r²SCAN run on hcp Re in P63/mmc finished: bulk modulus K = 392 GPa; vs experiment: bulk modulus = 360 GPa (hcp)
LAK run on tetragonal LaNiO2 in No. 123 finished: bulk modulus K = 148 GPa
LDA run on α-BiB3O6 in No. 5 finished: bulk modulus K = 48 GPa; vs experiment: bulk modulus = 38 GPa (high-pressure powder XRD)
PBEsol run on FeGe(OH)6 in P1 finished: bulk modulus K = 94 GPa; vs experiment: FeGe(OH)6 (tetragonal stottite, P42/n): bulk modulus = 78.4 GPa (single crystal, 300 K, high-pressure single-crystal X-ray diffraction)
HSE06+D3, Reuss's bound, as under hydrostatic pressure run on bütschliite K2Ca(CO3)2 finished: bulk modulus K = 50 GPa; vs experiment: bulk modulus = 48.8 GPa (single crystal, 298 K, single-crystal synchrotron XRD in helium to 6 GPa)
PBEsol run on skutterudite IrAs3 finished: bulk modulus K = 144 GPa; vs experiment: bulk modulus = 150 GPa (skutterudite)
RPBE run on C15 CeAl2 finished: bulk modulus K = 68 GPa; vs experiment: bulk modulus = 69 GPa
PET-OMat, Reuss's bound at 300 K, on a structure that the potential relaxed and DFT didn't run on beta-Ga2O3 in No. 12 finished: bulk modulus K = 147 GPa; vs experiment: bulk modulus = 185 GPa (β, Voigt average from measured single-crystal stiffnesses)
vdW-DF3-opt2, under hydrostatic pressure run on GdFeO3 perovskite finished: bulk modulus K = 176 GPa; vs experiment: bulk modulus = 182 GPa (GdFeO3-type perovskite, isothermal, from high-pressure compression)
PBE+D3 run on cubic LaB6 in No. 221 finished: bulk modulus K = 181 GPa; vs experiment: bulk modulus = 170 GPa (200 K, from elastic constants)
RPBE, under hydrostatic pressure run on wolframite-type MgWO4 in P2/c finished: bulk modulus K = 116 GPa; vs experiment: bulk modulus = 144 GPa (single crystal, high-pressure single-crystal diffraction of Macavei and Schulz)
RPBE run on Nb2AlC MAX phase in No. 194 finished: bulk modulus K = 167 GPa; vs experiment: bulk modulus = 208 GPa (anvil cell compression)
r²SCAN run on half-Heusler LaPdBi finished: bulk modulus K = 76 GPa
RPBE run on CuAl2-type Zr2Ni finished: bulk modulus K = 112 GPa; vs experiment: bulk modulus = 119 GPa (CuAl2 (C16) type, extrapolated to 0 K)
RPA run on beta′-MgAg, geometry: r2SCAN finished: bulk modulus K = 71 GPa; vs experiment: bulk modulus = 66.2 GPa (single crystal, 250 K, adiabatic)
PBE+D3 run on La3S4 in I-43d finished: bulk modulus K = 83 GPa; vs experiment: bulk modulus = 71.3 GPa (experimental value quoted in Table 1)